Calculated properties

1. LiCuO<sub>2</sub> [R-3m]: HSE06 calculated electronic band gap 2.4 eV
2. ilmenite TiSnO<sub>3</sub>: HSE06+D3 calculated electronic band gap 1.7 eV; vs lab value: band gap = 1.82 eV (powder, diffuse reflectance)
3. Li<sub>2</sub>ZnTe<sub>2</sub> [Fdd2]: r2SCAN+rVV10 calculated electronic band gap 2.4 eV
4. Li5SrMgBi3 [R3m]: HSE06+D3 calculated electronic band gap 0.9 eV
5. KF [P6<sub>3</sub>/mmc]: r2SCAN calculated electronic band gap 6.9 eV; vs lab value: KF (rock-salt, Fm-3m): band gap = 11.0 eV (approximate)
6. ordered BeSe<sub>0.5</sub>S<sub>0.5</sub> [Pmn2<sub>1</sub>]: HSE06 calculated electronic band gap 3.5 eV
7. K<sub>3</sub>Nb<sub>3</sub>O<sub>6</sub>(BO<sub>3</sub>)<sub>2</sub> [P31m]: HSE06 calculated electronic band gap 3.9 eV
8. TlAgAlOF<sub>5</sub> [Imma]: HSE06 calculated electronic band gap 2.1 eV